First-principles data

We ran PET-OMAD-S (machine-learned potential) on the (110) surface of SnTiO4 in I41md (4.7 Å film) and found that its surface energy σ is 0.98 J m⁻². When oxygen-site chlorine (site 2 of 4) in K$_{3}$Ta$_{2}$NbO$_{9}$ in #123 (1-in-36 replacement) is calculated with PBEsol, the substitution energy E$_{sub}$ is 3.03 eV. When NbWS$_{4}$ in #6 is calculated with PBE+D3(BJ), the average volume per atom is 17.8 A^3/atom. We ran PET-OMAD-S (machine-learned potential) on a neutral Mo vacancy in TaMoN2 in P-6m2 (36-atom cell, from the pure elements) and found that its formation energy E$_{f}$ is -0.05 eV. When a sheet of HfTe2 in P-3m1 (2 layers) is calculated with RPBE, the DOS near E$_{F}$ (about ±0.2 eV) is 0.263 states/eV per atom. We ran PBEsol on a (010)-oriented YSc$_{2}$In$_{2}$N$_{5}$ surface in #71 (4.7 Å thick film) and found that its electron affinity χ is 3.06 eV. When a (11$\bar{2}$0)-oriented Fe$_{2}$SeTe surface in #187 (8.0 Å thick film) is calculated with WC, the DOS near E$_{F}$ (about ±0.2 eV) is 1.548 states/eV per atom, the spin polarization around the Fermi energy is -35.70 % and the largest local magnetic moment (spin contribution) is 2.717 Bohr magnetons. When SnSi$_{2}$ in #8 is calculated with LDA (remark: doubtful: it includes the strain energy of another functional's geometry), the E$_{form}$ is 0.12 eV atom⁻¹. When a (100)-oriented SrAgCoAs$_{2}$ surface in #129 (6.5 Å thick film) is calculated with PBE, the vacuum work function is 3.78 eV. Experimentally, ZrSiTe (P4/nmm) has a volume of 21.58 Å³/atom (diffraction). When ZrSiTe in P4/nmm is calculated with rev-vdW-DF2, the average volume per atom is 21.8 A^3/atom. We ran PBE on a (11$\bar{2}$0)-oriented TiAl$_{4}$ surface in #166 (5.9 Å thick film) and found that its surface energy σ is 1.15 J m⁻². When the (0001) surface of β-Sn3N4 in P63/m (3.4 Å film) is calculated with PBEsol, the average nearest-neighbor distance is 2.012 angstrom, the distance between the top and bottom atomic planes of the slab is 3.017 angstrom and the closest atom–atom distance is 1.997 angstrom. We ran r2SCAN+D3(BJ) on a neutral missing zinc atom (site 1 of 2) in Zn$_{2}$SiGeAs$_{4}$ in #82 (relative to the pure elements, supercell of 40 atoms) (remark: doubtful) and found that its formation energy E$_{f}$ is 2.43 eV. When a (10$\bar{1}$0)-oriented WMoGe$_{2}$ surface in #164 (8.2 Å thick film) is calculated with PBEsol, the surface energy σ is 1.95 J m⁻². We ran WC on a (100)-oriented SnSi$_{3}$ surface in #31 (H-capped slab of thickness 6.0 Å) and found that its calculated direct gap E$_{g}$,dir is 1.378 eV. When bulk Cu2GeSe3 (Imm2) is measured, the band gap is 0.8 eV (thermal gap). We ran PBE+D3(BJ) on a (100)-oriented orthorhombic copper germanium selenide surface (8.0 Å thick film) and found that its calculated bandgap is 0.00 eV.